Calculated properties

Q: What does r²SCAN+rVV10 give for monoclinic ordered GeS0.25Se0.75 (Pm) (+1% uniaxial deformation along [010])?
A: The unit-cell edge length a is 4.477 Å, the unit-cell parameter b is 3.792 Å, the c is 10.87 Å, the ρ is 5.035 g/cc, the mean nearest-neighbor separation is 2.509 Å and the minimum distance from Se to its nearest neighbors is 2.555 Å.

Task: estimate the r2SCAN result for hexagonal ZrO (pressure: 10 GPa).
Answer: unit-cell edge length a 5.203 Å, c 3.157 Å, ρ 7.216 g/cc, mean nearest-neighbor separation 2.160 Å, minimum distance from Zr to its nearest neighbors 2.125 Å and largest Zr–ligand distance in the first coordination shell 2.230 Å

Q: What does PBEsol give for trigonal Co2Pt (P-3m1) ((0001)-plane biaxial strain: +1%)?
A: The unit-cell edge length a is 2.641 Å, the c is 6.182 Å, the ρ is 13.92 g/cc, the mean nearest-neighbor separation is 2.479 Å, the minimum distance from Co to its nearest neighbors is 2.398 Å and the largest Co–ligand distance in the first coordination shell is 2.649 Å.

Q: What does PBEsol give for tetragonal ScVFe2C (P4/mmm)?
A: The unit-cell edge length a is 3.823 Å, the c is 3.944 Å and the mean V-site bond distance (CN = 2) is 1.972 Å.

Task: estimate the r2SCAN result for Ag2PdO2 (Immm).
Answer: unit-cell edge length a 3.014 Å, unit-cell parameter b 4.557 Å, c 9.935 Å, ρ 8.620 g/cc, mean nearest-neighbor separation 2.140 Å and minimum distance from Ag to its nearest neighbors 2.279 Å
Experimentally, Ag2PdO2 (Immm) has a = 3.008, b = 4.555, c = 9.898 Å (diffraction, on the paper's own axes).

Task: estimate the PBEsol result for Mn2AlB2 MAB phase (parallel (FM) spin order).
Answer: unit-cell edge length a 2.870 Å, unit-cell parameter b 10.99 Å, c 2.796 Å, ρ 5.966 g/cc and mean nearest-neighbor separation 1.991 Å
Experiment gives Mn2AlB2 (orthorhombic Fe2AlB2-type MAB phase, Cmmm) a = 2.918, b = 11.038, c = 2.893 Å (single crystal, on the paper's own axes).

Q: What does r2SCAN give for tetragonal Ba7Sb3N2 (I4/mmm) (pressure: 1.5 GPa)?
A: The unit-cell edge length a is 5.311 Å, the c is 29.04 Å, the ρ is 5.492 g/cc, the mean nearest-neighbor separation is 2.957 Å, the minimum distance from Ba to its nearest neighbors is 2.656 Å and the largest Ba–ligand distance in the first coordination shell is 3.014 Å.

Task: estimate the PBEsol result for orthorhombic Mn2SnPb3 (Fmm2).
Answer: unit-cell edge length a 5.531 Å, unit-cell parameter b 9.594 Å, c 9.777 Å, ρ 10.88 g/cc, mean nearest-neighbor separation 2.851 Å and minimum distance from Mn to its nearest neighbors 2.765 Å